Calculations on tetragonal HfO2 (-1% axial strain in the [001] direction) with DFT (PBEsol) yield a lowest zone-center optical phonon frequency (negative if imaginary) of 105.7 1/cm.
Calculations on TiKPBr2 (No. 187) with PET-MAD-S 1.6 (machine-learned potential) yield a lowest zone-center optical phonon frequency (negative if imaginary) of 77.65 1/cm.
With PET-MAD-S 1.6+D3(BJ) (machine-learned potential), we obtain for ScMgS2I (No. 119) (lattice fixed to that of MgScSe2I) a lowest zone-center optical phonon frequency (negative if imaginary) of 36.11 1/cm.
Calculations on 2H-Ge (+2.4% biaxial strain parallel to (0001)) with PET-MAD-S 1.6 (machine-learned potential) yield a lowest zone-center optical phonon frequency (negative if imaginary) of 61.42 1/cm.
Calculations on TiZrH2 (No. 6) with PET-MAD-S 1.6 (machine-learned potential) yield a lowest zone-center optical phonon frequency (negative if imaginary) of 106.9 1/cm.
With r2SCAN meta-GGA, we obtain for SbAs (No. 160) ([11-20], [0001] shear strain component = +4.5%) a lowest zone-center optical phonon frequency (negative if imaginary) of 135.9 1/cm.
Calculations on InLiO2 (No. 166) with DFT (PBEsol) yield a lowest zone-center optical phonon frequency (negative if imaginary) of 114.1 1/cm.
Calculations on lonsdaleite (C) (P63/mmc) (-1% biaxial strain in the (0001) plane) with DFT (PBE) yield a lowest zone-center optical phonon frequency (negative if imaginary) of 530.0 1/cm.
With DFT-LDA, we obtain for BeSe (No. 194) a lowest zone-center optical phonon frequency (negative if imaginary) of -176.5 1/cm, an average electronic part of the relative permittivity of 11.90, a directionally averaged long-wavelength refractive index of 3.450 and a birefringence Δn (n_e − n_o) of 0.191. In experiments on BeSe (F-43m), the electronic permittivity is 6.1.
Calculations on AlGa3P2Sb2 (No. 156) with PET-MAD-S 1.6 (machine-learned potential) yield a lowest zone-center optical phonon frequency (negative if imaginary) of 42.66 1/cm.
With DFT (PBE), we obtain for GaNaF4 (No. 119) a lowest zone-center optical phonon frequency (negative if imaginary) of -63.22 1/cm, an average electronic part of the relative permittivity of 2.021, a directionally averaged long-wavelength refractive index of 1.422 and a birefringence Δn (n_e − n_o) of 0.014.
With DFT (PBE), we obtain for cubic SnSrO3 a lowest zone-center optical phonon frequency (negative if imaginary) of 54.71 1/cm and an average electronic part of the relative permittivity of 4.423.
Calculations on Al2AsSb (No. 115) (+1% biaxial strain parallel to (001)) with MACE-MPA-0 (machine-learned potential) yield a lowest zone-center optical phonon frequency (negative if imaginary) of 81.35 1/cm.
With DFT (PBE), we obtain for PbSrCl4 (No. 166) (+4.5% axial strain in the [11-20] direction) a lowest zone-center optical phonon frequency (negative if imaginary) of 22.08 1/cm, an average electronic part of the relative permittivity of 3.650 and a directionally averaged long-wavelength refractive index of 1.910.
Calculations on K2NiF4-type ZrSr2O4 with rigid-ion Morse (force field) yield a lowest zone-center optical phonon frequency (negative if imaginary) of 73.37 1/cm.
Calculations on In2SeS (No. 186) with PET-OMat-S+D3(BJ) (machine-learned potential) yield a lowest zone-center optical phonon frequency (negative if imaginary) of 18.59 1/cm.
Calculations on AlLiS2 (No. 156) (+1.5% biaxial strain parallel to (0001)) with PET-OMat-S (machine-learned potential) yield a lowest zone-center optical phonon frequency (negative if imaginary) of 92.01 1/cm.
Calculations on Al2Ni (No. 71) with RPBE yield a lowest zone-center optical phonon frequency (negative if imaginary) of 206.5 1/cm.
With PET-OMat-S (machine-learned potential), we obtain for HfSrSb2Te2 (No. 99) a lowest zone-center optical phonon frequency (negative if imaginary) of 44.89 1/cm.
With DFT (PBEsol), we obtain for Mg3PAs (No. 25) (+3% biaxial (010) strain at constant perpendicular cell length) a lowest zone-center optical phonon frequency (negative if imaginary) of 98.89 1/cm.
With BLYP, we obtain for MgSiN2 (No. 160) a lowest zone-center optical phonon frequency (negative if imaginary) of 209.9 1/cm.
With MACE-MPA-0 (machine-learned potential), we obtain for Mg2Cd4S3Se3 (No. 164) a lowest zone-center optical phonon frequency (negative if imaginary) of 33.60 1/cm.
Calculations on RbO4Cl (No. 216) (lattice fixed to that of CsO4Cl) with DFT (PBE) yield a lowest zone-center optical phonon frequency (negative if imaginary) of -59.14 1/cm and an average electronic part of the relative permittivity of 1.938.
Calculations on Pb2SnTiO6 (P4mm) with MACE-MPA-0 (machine-learned potential) yield a lowest zone-center optical phonon frequency (negative if imaginary) of -92.86 1/cm.
Calculations on AgCo4Rh (No. 174) with MACE-MPA-0 (machine-learned potential) yield a lowest zone-center optical phonon frequency (negative if imaginary) of 117.2 1/cm.
Calculations on Bi2O2Se (I4/mmm) with PET-OMAD-S (machine-learned potential) yield a lowest zone-center optical phonon frequency (negative if imaginary) of 40.70 1/cm.
Calculations on wurtzite MgTe (+1.5% biaxial strain parallel to (10-10)) with DFT (PBEsol) yield a lowest zone-center optical phonon frequency (negative if imaginary) of 36.77 1/cm and an average electronic part of the relative permittivity of 5.579.
Calculations on AgTiCo2 (No. 25) with EAM (force field) (remark: doubtful: it relaxed to a cell whose proportions differ from the given one's by over 8%) yield a lowest zone-center optical phonon frequency (negative if imaginary) of 92.29 1/cm.
With SevenNet-0 (machine-learned potential), we obtain for Ge6SiC5 (No. 8) (remark: doubtful: it relaxed to a cell whose proportions differ from the given one's by over 8%) a lowest zone-center optical phonon frequency (negative if imaginary) of 78.59 1/cm.
Calculations on PbBaF4 (No. 166) (lattice fixed to that of SrPbF4) with SevenNet-l3i5 (machine-learned potential) yield a lowest zone-center optical phonon frequency (negative if imaginary) of 52.74 1/cm.
With PET-OMat-S (machine-learned potential), we obtain for AlGaPSb (No. 160) (+3% biaxial (10-10) strain at constant perpendicular cell length) a lowest zone-center optical phonon frequency (negative if imaginary) of 74.31 1/cm.
With DFT (PBEsol), we obtain for GaIn2N3 (No. 44) a lowest zone-center optical phonon frequency (negative if imaginary) of 105.0 1/cm.